Computed values

When ZrO2 (P21/c) is measured, the smallest direct gap is 5.3 eV (monoclinic, electron energy loss spectroscopy). r²SCAN predicts that monoclinic ZrO$_2$ (P2$_1$/c, No. 14) has a calculated minimum direct energy gap of 4.179 eV.
PBEsol gives BiGaCu$_2$ (P$\bar{6}$m2, No. 187) an average DOS within approximately ±0.2 eV of the Fermi level of 0.325 states/eV per atom and a Fermi-surface average of v$_F$ of 10.53 10⁵ m/s.